DFT results

According to HSEsol, α-Bi2O3 (No. 14) has a calculated smallest valence-to-conduction band separation at the same k-point of 3.55 eV. Experiment gives Bi2O3 (β, tetragonal, P-421c) a band gap of 2.58 eV.
According to MS2, wurtz-stannite AgCd2GaS4 has a calculated smallest valence-to-conduction band separation at the same k-point of 1.43 eV. As measured, it has a band gap of 2.28 eV (single crystal, 297 K, optical absorption edge).